Computed values

AgTaO₃ (C2/m), (010) in-plane biaxial strain of -0.8% / DFT (r2SCAN) / static dielectric constant ε_0 16; vs measured: unstrained AgTaO3 (R3c): static permittivity 150 (powder, dielectric measurement at 1 MHz)
YHf₂B₆ (P6/mmm) / DFT (PBEsol) / heat of formation -0.9 eV atom⁻¹
Li2SnGeSe3S (Cm) / DFT (r2SCAN) / conduction-band effective mass 0.45 m₀
BeNa₂I₃Br (Cm), lattice parameters set to BeAg₂I₃Br values / DFT (PBEsol) (remark: without LO-TO splitting) / top zone-centre optical mode 502 cm⁻¹